YAgOSe (space group R3m) (at 12 GPa) was studied in DFT-PBEsol, where its volumetric strain equals -11.31 %. wurtzite gallium nitride was studied in WC, where its energy difference ΔE with respect to the zincblende phase equals -5.26 meV atom⁻¹. trigonal Cd$_5$HgS$_6$ (space group P3m1, No. 156) (shear strain of +3.38% between the [0001] and [11-20] directions) was studied in DFT (r2SCAN), where its mean nearest-neighbour (NN) spacing equals 2.548 angstrom, its shortest S–neighbor distance in the first coordination shell equals 2.544 angstrom and its longest S–X distance (X = first-shell neighbor) equals 2.573 angstrom. Within DFT-PBEsol, tetragonal Sr$_2$Mg$_3$As$_2$O$_2$ (space group I4/mmm, No. 139) is found to have a compression modulus of 65 GPa. Within DFT-PBE, orthorhombic MoGeSi (space group Cmmm, No. 65) (uniaxial [001] strain of +2.4%, laterally clamped) is found to have a DOS near E$_F$ (about ±0.2 eV) of 0.143 states/eV per atom, a strain energy per atom of 9.491 meV atom⁻¹ and a longitudinal stress in uniaxial tension (+) or compression (−) of 8.663 GPa. hexagonal CsSr$_2$AsI$_2$ (space group P-6m2, No. 187) was studied in DFT-PBEsol, where its enthalpy of formation equals -1.47 eV per atom. GeSi7 (space group R3m) (+0.8% biaxial strain in the (0001) plane) was studied in AM05, where its calculated electronic band gap equals 0.44 eV. A free-standing 2D crystal of AuAlSe$_2$ (biaxial strain ε$_∥$ = +3%) was studied in rSCAN (remark: doubtful), where its electron affinity (EA) equals 4.77 eV. Within HSE06@PBE, rhombohedral Na$_2$HCl (space group R-3m, No. 166) (+1% (0001) biaxial strain) is found to have a calculated minimum direct band gap of 5.120 eV. A sheet of GaSe was studied in HSE03, where its electron affinity (EA) equals 3.71 eV. Within DFT-PBEsol, rhombohedral Li$_8$HfO$_6$ (space group R-3, No. 148) (-0.8% (0001) biaxial strain) is found to have a V/N of 8.7 Å³ per atom. Within DFT (LDA), Ni4TiAl3 (space group Im-3m) (on the lattice of Ni4Al3Sn) is found to have a total magnetic moment per atom of 0.00 μB per atom. Within vdW-DF2, monoclinic MgCdZn$_4$O$_6$ (space group Cm, No. 8) is found to have an average electron effective mass of 0.19 m₀. Within DFT (r2SCAN), YSc3Al2N6 (space group C2) (+1% biaxial strain in the (001) plane) is found to have a calculated minimum direct band gap of 1.803 eV. rhombohedral Zn$_5$S$_4$Te (space group R3m, No. 160) was studied in DFT (r2SCAN) (remark: doubtful: it includes the strain energy of another functional's geometry), where its enthalpy of formation equals -0.84 eV per atom. Within DFT (r2SCAN), Sn2GeSi7 (space group R3m) is found to have an enthalpy of formation of 0.12 eV per atom. tetragonal SnH (space group P4$_2$/mmc, No. 131) was studied in rev-vdW-DF2, where its V/N equals 18.1 Å³ per atom. tetragonal HfTi$_2$N$_3$ (space group I4/mmm, No. 139) was studied in SevenNet-0 (machine-learned potential), where its V/N equals 10.4 Å³ per atom. cubic NiTi$_2$ (space group Fm-3m, No. 225) was studied in DFT-PBEsol, where its enthalpy of formation equals 0.06 eV per atom. Experiment gives NiTi2 (Fd-3m) a formation enthalpy of -20 kcal/mol (298 K). Within DFT (r2SCAN), CdHg2Zn2S5 (space group Imm2) is found to have a m$_h$* (harmonic average over directions) of 0.317 m₀. Within RPBE, monoclinic Pt$_2$Ni$_6$GeSi$_7$ (space group Pm, No. 6) (pressure: 5 GPa) is found to have a DOS near E$_F$ (about ±0.4 eV) of 0.292 states/eV per atom. LiBiGe2O6 (space group P4/mmm) (at 9 GPa) was studied in DFT-PBE, where its unit cell dimension a equals 3.715 angstrom, its lattice parameter c equals 7.557 angstrom, its density equals 7.278 g/cm3, its mean nearest-neighbour (NN) spacing equals 2.004 angstrom, its shortest Ge–neighbor distance in the first coordination shell equals 1.790 angstrom and its longest Ge–X distance (X = first-shell neighbor) equals 1.988 angstrom. Within WC, Cu (space group Fm-3m) (remark: doubtful) is found to have an isotropic shear modulus μ (Hill approximation) of 60.06 GPa, a Hill Young's modulus E$_H$ of 161.8 GPa, a second-order elastic constant C$_{11}$ of 217.7 GPa, a second-order elastic constant C$_{12}$ of 155.7 GPa, a second-order elastic constant C$_{44}$ of 93.39 GPa and a VRH Poisson's ratio of 0.347. When it is measured, the shear modulus is 48.3 GPa (fcc), the Young's modulus is 120 GPa (fcc), the C11 is 168 GPa (fcc, single crystal), the C12 is 121 GPa (fcc, single crystal), the C44 is 75.4 GPa (single crystal, 298 K, adiabatic) and the Poisson's ratio is 0.35 (298 K). Within LAK, double perovskite Sr$_2$AlSbO$_6$ (+0.75% [110] uniaxial strain) is found to have a V/N of 12.0 Å³ per atom. Within GFN1-xTB (tight binding), Sn3Ge5 (space group P3m1) (+0.5% biaxial strain in the (0001) plane) is found to have a V/N of 27.5 Å³ per atom. hexagonal LaPt$_5$ (space group P6/mmm, No. 191) was studied in DFT-PBEsol, where its enthalpy of formation equals -0.72 eV per atom. Within HSE06@PBE, HfSnO4 (space group R-3m) (at 8 GPa) is found to have a calculated electronic band gap of 4.19 eV. tetragonal Pd$_5$TlSe (space group P4/mmm, No. 123) (lattice fixed to that of Pd$_5$CaSe) was studied in DFT-PBEsol, where its DOS near E$_F$ (about ±0.2 eV) equals 0.474 states/eV per atom. trigonal Sn$_2$ZnTe$_3$ (space group P-3m1, No. 164) was studied in SevenNet-0 (machine-learned potential) (remark: without LO-TO splitting), where its highest optical phonon frequency at Γ equals 147 cm-1. monoclinic TaW$_6$ (space group C2/m, No. 12) ((001) plane strained biaxially by -3.6%, remaining dimensions unchanged) was studied in CHGNet 0.3.0 (machine-learned potential), where its strain energy per atom equals 88.87 meV atom⁻¹ and its average in-plane stress (tensile positive) equals -27.19 GPa. Within DFT-PBE, cubic HgAl$_2$S$_4$ (space group Fd-3m, No. 227) is found to have a unit cell dimension a of 10.40 angstrom, a density of 4.524 g/cm3 and a mean nearest-neighbour (NN) spacing of 2.461 angstrom. Experimentally, it has a = 10.28 Å (spinel, metastable high-pressure phase) and a density of 4.68 g/cm³ (spinel, metastable high-pressure phase, X-ray density). orthorhombic SnHf$_3$O$_8$ (space group Cmmm, No. 65) was studied in GLLB-SC, where its average electron effective mass equals 0.57 m₀.